Simulation summary

Calculations on AcMnO₃ (space group Pm3̄m) with r2SCAN yield a largest atomic moment of 3.39 μB, a magnetisation of 0.75 T, a size of the spin polarisation at Fermi level of 100 % and a lead of parallel spins over the best other order of 31 meV per magnetic atom.

Calculations on VMoO₂ (space group Pc) with r2SCAN+U yield a largest atomic moment of 2.03 μB, a magnetisation of 0.00 T and a lead of parallel spins over the best other order of -341 meV per magnetic atom.

Calculations on In₁₅MoTe₈S₁₆ (space group Cm) with HSEsol (remark: the magnetic order is undecided) yield a largest atomic moment of 1.76 μB, a magnetisation of 0.03 T and a lead of parallel spins over the best other order of 0.0 meV per magnetic atom.

With r2SCAN+rVV10, we obtain for TiGe₈As₇Te₂₀ (space group P1) (remark: the magnetic order is undecided) a largest atomic moment of 0.85 μB, a magnetisation of 0.01 T and a lead of parallel spins over the best other order of 0.0 meV per magnetic atom.

Calculations on Nb₂Co₁₂P₇ (space group P6̄) with r2SCAN yield a largest atomic moment of 1.26 μB, a magnetisation of 0.49 T, a size of the spin polarisation at Fermi level of 3 % and a lead of parallel spins over the best other order of 26 meV per magnetic atom.

Calculations on VMo2O8 (space group C2/m) with r2SCAN+rVV10 (remark: the magnetic order is undecided) yield a largest atomic moment of 0.73 μB, a magnetisation of 0.08 T and a size of the spin polarisation at Fermi level of 100 %.

Calculations on Li₂VSiO₅ (space group P4/nmm) with r2SCAN yield a largest atomic moment of 0.70 μB, a magnetisation of 0.00 T and a lead of parallel spins over the best other order of -1 meV per magnetic atom. Experiment gives it an ordered moment of 0.55 μB (powder, for V, 1.5 K, polarised neutron diffraction).

With r2SCAN, we obtain for Ca3Co2O7 (space group Cmc21) a largest atomic moment of 0.87 μB, a magnetisation of 0.00 T and a lead of parallel spins over the best other order of -6 meV per magnetic atom.

Calculations on Ca₇CoNb₈F₄₈ (space group P1̄) with r2SCAN (remark: the magnetic order is undecided) yield a largest atomic moment of 2.52 μB, a magnetisation of 0.05 T and a lead of parallel spins over the best other order of -15 meV per magnetic atom.

Calculations on TlAg7(P2O7)4 (space group P1) with r2SCAN (remark: the magnetic order is undecided) yield a largest atomic moment of 0.44 μB, a magnetisation of 0.04 T and a lead of parallel spins over the best other order of -17 meV per magnetic atom.

Calculations on La₄ThN₄ (space group R3̄m) with r2SCAN (remark: the magnetic order is undecided) yield a largest atomic moment of 0.07 μB, a magnetisation of 0.06 T and a size of the spin polarisation at Fermi level of 5 %.

Calculations on Li₅Ni₃Mn₂O₁₀ (space group P1̄) with r2SCAN+U yield a largest atomic moment of 2.60 μB and a magnetisation of 0.07 T.

Calculations on Fe3Ni13 (space group P-6m2) with r2SCAN yield a largest atomic moment of 3.15 μB, a magnetisation of 1.25 T, a size of the spin polarisation at Fermi level of 63 % and a lead of parallel spins over the best other order of 43 meV per magnetic atom.

Calculations on Nb₆Cu₇ (space group R3̄m) with r2SCAN yield a largest atomic moment of 0.67 μB, a magnetisation of 0.14 T, a size of the spin polarisation at Fermi level of 3 % and a lead of parallel spins over the best other order of 33 meV per magnetic atom.

Calculations on Lu₂CoGa₃ (space group P3̄m1) with r2SCAN+rVV10 yield a largest atomic moment of 1.61 μB and a size of the spin polarisation at Fermi level of 0.00 %.

With HSE06, we obtain for Ti₂VO₅ (space group C2/c) a largest atomic moment of 2.07 μB, a magnetisation of 0.00 T and a lead of parallel spins over the best other order of -15 meV per magnetic atom.

With r2SCAN+rVV10, we obtain for Rb₂Gd₂Sb₂Se₉ (space group C2/m) a largest atomic moment of 7.00 μB, a magnetisation of 0.00 T and a lead of parallel spins over the best other order of -1 meV per magnetic atom.

Calculations on Ba₂U₂O₇ (space group Imma) with r2SCAN (remark: the magnetic order is undecided) yield a largest atomic moment of 0.89 μB, a magnetisation of 0.00 T and a lead of parallel spins over the best other order of -3 meV per magnetic atom.

Calculations on TiNiRh2 (space group P4/mmm) with r2SCAN (remark: the magnetic order is undecided) yield a largest atomic moment of 0.28 μB, a magnetisation of 0.00 T, a size of the spin polarisation at Fermi level of 0.00 % and a lead of parallel spins over the best other order of -1 meV per magnetic atom.

With r2SCAN, we obtain for CrB-type ScGa (remark: the magnetic order is undecided) a largest atomic moment of 0.10 μB, a magnetisation of 0.06 T, a size of the spin polarisation at Fermi level of 24 % and a lead of parallel spins over the best other order of 2 meV per magnetic atom.

Calculations on Hf₄CoAg (space group P4/mmm) with r2SCAN (remark: the magnetic order is undecided) yield a largest atomic moment of 1.42 μB, a magnetisation of 0.00 T, a size of the spin polarisation at Fermi level of 0.00 % and a lead of parallel spins over the best other order of -3 meV per magnetic atom.

With r2SCAN, we obtain for kappa-Co₃AlC a largest atomic moment of 0.99 μB, a magnetisation of 0.65 T, a size of the spin polarisation at Fermi level of 5 % and a lead of parallel spins over the best other order of 19 meV per magnetic atom.

With r2SCAN, we obtain for TiO (space group Fm3̄m) a largest atomic moment of 0.83 μB, a magnetisation of 0.00 T, a size of the spin polarisation at Fermi level of 0.00 % and a lead of parallel spins over the best other order of -39.4 meV per magnetic atom.

With HSE06, we obtain for FeSnSbO6 (space group P-31c) a largest atomic moment of 4.15 μB, a magnetisation of 0.00 T and a lead of parallel spins over the best other order of -15 meV per magnetic atom.